Computed values

When Ca2RhAgGa [Imm2] is calculated with MACE-MPA-0 (machine-learned potential) (remark: without LO-TO splitting), the highest phonon wavenumber at q = 0 (without LO–TO splitting) is 210 cm-1.
When rhombohedral In₇P₂As₃Sb₂ [R3m] ([1-100] axis strained uniaxially by -0.75%) is calculated with r²SCAN (remark: without LO-TO splitting), the highest phonon wavenumber at q = 0 (without LO–TO splitting) is 315 cm-1.
When Tl3BiSe3 [R3m] is calculated with PET-OMAD-S (machine-learned potential), the C44 is 8.61 GPa, the Poisson's ratio νH in the Hill approximation is 0.331, the longitudinal sound speed in the polycrystalline material is 2.002 km s⁻¹, the polycrystalline shear wave velocity is 1.006 km s⁻¹ and the elastic Debye temperature θD is 108.9 K.
We ran SOGGA on Ge5Si [I-4m2] (-0.8% biaxial strain in the (001) plane) and found that its strain energy per atom is 1.407 meV atom⁻¹ and its half-trace of the in-plane stress tensor (compression negative) is -1.145 GPa.
We ran r2SCAN+SOC on rhombohedral NaHfS₂ [R-3m] and found that its V/N is 19 A^3/atom.
When Cu2AlGaCl8 [C2] is calculated with GGA-PBEsol, the polycrystalline shear wave velocity is 1.505 km s⁻¹ and the elastic Debye temperature θD is 168.9 K.
When cubic IrZn₆ [Fm-3m] is calculated with PET-MAD-S 1.6 (machine-learned potential), the longitudinal sound speed in the polycrystalline material is 4.555 km s⁻¹, the polycrystalline shear wave velocity is 2.452 km s⁻¹ and the elastic Debye temperature θD is 331.4 K.
We ran GGA-PBEsol on trigonal Mg₂CdO₃ [P-3m1] (remark: doubtful) and found that its κL,c(300 K) is 7.185 W m⁻¹ K⁻¹.
We ran GGA-PBEsol on tetragonal InPO₄ [I4₁/amd] and found that its effective mass of electrons is 0.34 mₑ.
We ran LDA on tetragonal Ba₂CuO₄ [I4/mmm] and found that its V/N is 14 A^3/atom.
We ran PBEsol0 on monoclinic Rb₃BAs₂ [C2/c] (P = 3 GPa) and found that its calculated E_gap is 3.0 eV.
When hexagonal Ti₂VC₂Si [P6₃mc] is calculated with PET-OMAD-S (machine-learned potential), the E_form is -0.8 eV atom⁻¹.
When rhombohedral Cs₂CaS₂O₈ [R-3m] is calculated with LDA, the calculated minimum direct band gap is 5.857 eV.
We ran r²SCAN on YAg3P [P4mm] and found that its calculated E_gap is 0.0 eV.
We ran GGA-PBEsol on monoclinic InTaO₄ (sheared by +6.75% between the [100] and [010] axes) and found that its ε(0) is 18.
When monoclinic Na₂YBiSe₄ [P2/m] is calculated with GGA-PBEsol, the bulk modulus B0 is 39 GPa.
When monoclinic Ta₂Li [P2₁/m] (P = 5 GPa) is calculated with CHGNet 0.3.0 (machine-learned potential) (remark: doubtful: it relaxed to a cell whose proportions differ from the given one's by over 8%), the V/N is 17 A^3/atom.
When AgZr6Sn [P-6m2] is calculated with PET-OMAD-S (machine-learned potential), the V/N is 21 A^3/atom.
When B2 NiMn [Pm-3m] (-1.6% uniaxial strain along [110]) is calculated with GGA-PBEsol, the lowest optical phonon frequency at Γ (imaginary shown as negative) is 254.0 cm-1.
We ran PET-MAD-S 1.6 (machine-learned potential) on rhombohedral PdPtBr₆ [R-3] and found that its GH is 15.19 GPa, its E_Hill is 40.17 GPa, its C11 is 51.41 GPa, its C12 is 20.35 GPa, its C13 is 32.89 GPa and its C33 is 81.60 GPa.
When monoclinic Hf₂TiO₆ [C2/m] is calculated with LDA+U, the V/N is 13 A^3/atom.
When cubic ScPt₇ [Fm-3m] is calculated with HSE12+SOC, the near-Fermi-level density of states (DOS, window half-width ≈ 0.2 eV) is 0.612 states/eV per atom.
We ran PET-OMat-S (machine-learned potential) on hexagonal NaCuS [P-6m2] and found that its V/N is 18 A^3/atom.
When rutile IrO₂ ([110] axis strained uniaxially by -2%) is calculated with mBEEF, the V/N is 10 A^3/atom. Experimentally, unstrained IrO2 (P42/mnm) has a volume of 10.68 Å³/atom (diffraction).